First-principles data

Task: estimate the DFT (PBEsol) result for arsenic incorporated on the germanium sublattice in TaNbGe [#62] (1 in 8).
Answer: DOS within ~0.4 eV of E_F 0.424 states/eV per atom

Task: estimate the r2SCAN meta-GGA result for a neutral bromine interstitial in Cs2NaAsBr6 [#225] (30-atom cell).
Answer: calculated largest spacing between adjacent energy levels near the Fermi level 1.091 eV and calculated occupied-unoccupied gap 0.923 eV

Task: estimate the DFT (PBEsol) result for ZrRhAs [#62].
Answer: bulk modulus 196 GPa

Task: estimate the HSE06 hybrid DFT result for nitrogen incorporated on the oxygen sublattice (next to 1 Bi) in KBa2BiO5 [#71] (1 in 20).
Answer: ΔE_sub 4.9 eV

Q: What does OFR2 give for KMgSbBr2Cl4 [#5]?
A: The average volume per atom is 30 Å3/atom.

Measurements on undoped GeBi4Te7 (layered, alternating Bi2Te3 quintuple and GeBi2Te4 septuple layers, PbBi4Te7 type, P-3m1) find a band gap of 0.17 eV (single crystal, 23 K, ARPES).
Q: What does HSE06 hybrid DFT give for gold incorporated on the bismuth sublattice (site 2 of 2) in GeBi4Te7 [#164] (1 in 12)?
A: The calculated largest spacing between adjacent energy levels near the Fermi level is 0.413 eV and the calculated occupied-unoccupied gap is 0.350 eV.

Q: What does HSE06 hybrid DFT give for the (101) surface plane of RuPt5Pd4 [#123] (10.8 Å film) (remark: doubtful: it includes the strain energy of another functional's geometry)?
A: The surface energy σ is 1.9 J/m2.

Task: estimate the DFT-LDA result for Ti2NbN3 [#71] (under -2% of biaxial strain in the (010) plane).
Answer: DOS within ~0.4 eV of E_F 0.409 states/eV per atom